Simulation summary

Formula & Space group & System & Method & Magnetic moment [μB/atom] & observed \\
\hline
Fe-Sn compound Fe$_3$Sn$_2$ & R$\bar{3}$m, rhombohedral & 6 GPa & mBEEF & 1.32 & Fe3Sn2 (R-3m): net moment = 1.26 μB/atom (roughly, at 5 K, by magnetometry, on a single crystal) \\
FeRh4AuGa2 & P4/mmm & +3% biaxial strain in the (001) plane, other dimensions held & HSE06 hybrid DFT & 0.70 & - \\